When scandium(III) selenide [P2_1/m, #11] is calculated with PBEsol, the cell volume per atom is 24 Å^3/atom.
We ran PBEsol on CaAl2Te4 [I422, #97] (at the lattice parameters of SrAl2Te4) and found that its computed minimum vertical band gap is 1.413 eV.
We ran r2SCAN on MgSn2HgTe4 [P2/m, #10] and found that its bulk modulus B_0 is 46 GPa.
We ran rev-vdW-DF2 on 3R-molybdenum diselenide (-0.8% [0001] uniaxial strain) and found that its lowest zone-centre optic mode frequency (negative when imaginary) is 165.5 cm⁻¹, its isotropic average of the lattice thermal conductivity tensor at 300 K is 28.86 W m-1 K-1, its lattice thermal conductivity perpendicular to the c axis at 300 K is 41.52 W m-1 K-1, its c-axis κ_lat at 300 K is 3.553 W m-1 K-1 and its Tr(κ_L)/3 at 300 K with zero isotopic mass variance is 31.48 W m-1 K-1. As measured, unstrained MoSe2 (P63/mmc) has a thermal conductivity of 30 W/(m K) (in the basal plane, 295 K, frequency-domain magneto-optical Kerr effect), a thermal conductivity of 35 W/(m K) (in the basal plane, 295 K, time-domain thermoreflectance) and a thermal conductivity of 2.5 W/(m K) (along c, 295 K, time-domain thermoreflectance).
When HfTi2C2N [P3m1, #156] is calculated with r2SCAN, the ΔH_f is -1.4 eV atom⁻¹.
When Ba2LaTaO6 [P21/c] is calculated with HSE06, the computed minimum vertical band gap is 5.202 eV.
We ran PBEsol+D3(BJ) on MgSb4O8 [P-1] (remark: doubtful: it includes the strain energy of another functional's geometry) and found that its ΔH_f is -1.5 eV atom⁻¹.
We ran LDA on alpha-germanium monotelluride (+0.5% [1-100] uniaxial strain) and found that its lowest zone-centre optic mode frequency (negative when imaginary) is 79.49 cm⁻¹.
When RuB2 [Pmmn] (+0.5% biaxial strain in the (100) plane) is calculated with MACE-MPA-0 (machine-learned potential), the E(ε) − E(0) is 0.894 meV atom⁻¹ and the average in-plane stress (σ_xx + σ_yy)/2 (tensile > 0) is 3.174 GPa.
We ran MACE-MPA-0 (machine-learned potential) on cubic sodium antimonide (+0.5% [001] uniaxial strain) and found that its cell volume per atom is 26 Å^3/atom. Experiment gives unstrained Na3Sb (P63/mmc) a volume of 29.48 Å³/atom (diffraction).
When LaScNi2Ga2 [P-3m1, #164] (at the lattice parameters of LaScNi2Sn2) is calculated with PBEsol (remark: doubtful: a control may not isolate what it is meant to, or may not be quite as described), the product of resistivity and electron mean free path along the c direction is 20.24 10⁻¹⁶ Ω m².
We ran LDA on La3YS4 [Cmmm] and found that its mean density of states in a window of roughly ±0.2 eV centred on E_F is 0.490 states/eV per atom.
We ran PBEsol on Na4BaP2 [R-3m, #166] (at the lattice parameters of Na4RaP2) and found that its lowest zone-centre optic mode frequency (negative when imaginary) is 60.93 cm⁻¹.
We ran PBEsol on CsRb2Na3Bi2 [R-3m, #166] and found that its cell volume per atom is 44 Å^3/atom.
When Cd3Hg2S4Te [Imm2, #44] (under biaxial strain of +1.5% in the (100) plane) is calculated with HSE06, the computed minimum vertical band gap is 0.559 eV.
We ran optPBE-vdW on Ca3Au2 [P-3m1, #164] and found that its ΔH_f is -0.7 eV atom⁻¹.